DFT results

According to HSE, Sn2Pb2HgS5 in Cm (on the lattice of Sn2Pb2HgSe5) (remark: doubtful: a control may not isolate what it is meant to, or may not be quite as described) has a calculated smallest direct gap of 0.914 eV.
According to HSE06+D3, POF in P2$_1$ (+1.2% uniaxial strain parallel to [001]) has a calculated smallest direct gap of 5.664 eV and a hole mass (harmonic mean over directions) of 1.220 m_e.
According to rev-vdW-DF2, Ge$_2$CdBr$_6$ in P$\bar{3}$1m has a calculated smallest direct gap of 2.461 eV.
At the vdW-DF2 level, AlO in Imm2 shows a calculated smallest direct gap of 3.137 eV.
According to vdW-DF-C09, AlH3 in R-3c (at 5 GPa) has a calculated smallest direct gap of 2.982 eV. As measured, AlH3 (R-3c) at ambient pressure has an optical gap of 3.72 eV (powder, UV-vis diffuse reflectance absorption edge).
According to HSE, ZnCdTaN3 in No. 8 has a calculated smallest direct gap of 2.984 eV and a median energy of the optical transitions of 7.132 eV.
According to HSE, Al$_2$O$_3$ in C2/m has a calculated smallest direct gap of 6.525 eV. Experiment gives Al2O3 (R-3c) a band gap of 9.57 eV (at an unstated temperature, by vacuum ultraviolet spectroscopy).
At the GW (G₀W₀@r²SCAN) level, γ-InSe in R3m (under biaxial strain of -2.4% in the (10$\bar{1}$0) plane) shows a calculated smallest direct gap of 1.339 eV. When unstrained InSe (rhombohedral, R3m) is measured, the smallest direct gap is 1.35 eV.
At the HSE06+D3 level, HfS$_2$I$_2$ in P$\bar{1}$ (with the lattice vectors of HfSe$_2$I$_2$) shows a calculated smallest direct gap of 2.432 eV.
According to HSE06@PBE, ordered In$_{0.125}$Ga$_{0.875}$Se$_{0.875}$S$_{0.125}$ in P3m1 has a calculated smallest direct gap of 1.612 eV.
According to vdW-DF, C$_8$H$_{10}$N$_{14}$O$_4$ in P$\bar{1}$ ((001) biaxial strain, ε$_∥$ = +2%, ε$_⊥$ = 0) has a calculated smallest direct gap of 2.210 eV.
At the HSE12s level, ZnHg$_2$STe$_2$ in P3m1 shows a calculated smallest direct gap of 0.154 eV.
At the LMBJ level, SnSe in I4/m (at p = 3 GPa) shows a calculated smallest direct gap of 1.246 eV. In experiments on SnSe (orthorhombic (GeS-type, Pnma)) at ambient pressure, the smallest direct gap is 1.07 eV (single crystal, 20 K, photoreflectance).
At the WC level, K$_6$AsBi in P$\bar{6}$m2 (under biaxial strain of +1% in the (10$\bar{1}$0) plane) (remark: doubtful: the gap is so narrow that the bands may be crossed or inverted) shows a calculated smallest direct gap of 0.136 eV.
According to GW (G₀W₀@r²SCAN), K$_3$AlF$_6$ in Fm$\bar{3}$m (under biaxial strain of -1% in the (001) plane) has a calculated smallest direct gap of 10.66 eV.
According to TASK, BaGe$_7$P$_{12}$ in R$\bar{3}$ (under biaxial strain of +1% in the (0001) plane) has a calculated smallest direct gap of 1.690 eV.
According to HSEsol, a freestanding sheet of InSiTe$_3$ (+1.5% in-plane biaxial strain) has a calculated smallest direct gap of 1.452 eV and a hole mass (harmonic mean over directions) of 0.354 m_e.
According to AM05, Sr$_3$Al$_3$Si$_2$SbO$_{14}$ in P321 (under biaxial strain of +0.75% in the (0001) plane) has a calculated smallest direct gap of 4.169 eV.
According to r²SCAN0, C$_{22}$H$_{18}$B$_2$ in P2$_1$/c has a calculated smallest direct gap of 3.746 eV.
According to HSE, NaAgZnSnS4 in I-4 (+1% biaxial strain in the (100) plane) has a calculated smallest direct gap of 2.057 eV, an energy relative to the unstrained cell of 0.635 meV/atom and a mean in-plane stress, positive in tension of 0.440 GPa.
According to DFT-LDA, In2ZrCl6 in P-31m (at 3 GPa) has a calculated smallest direct gap of 1.349 eV.
According to DFT-LDA, La2ScInO6 in P21/c (at 3 GPa) has a calculated smallest direct gap of 3.662 eV.
According to r²SCANh, ordered Cd$_{0.25}$Hg$_{0.75}$S in P$\bar{4}$3m ((110) biaxial strain, ε$_∥$ = +3%, ε$_⊥$ = 0) has a calculated smallest direct gap of 0.551 eV.
According to PBEsol+D3, SrGeF in R$\bar{3}$m ([1$\bar{1}$00], [11$\bar{2}$0] shear strain component = +6.75%) has a calculated smallest direct gap of 0.546 eV.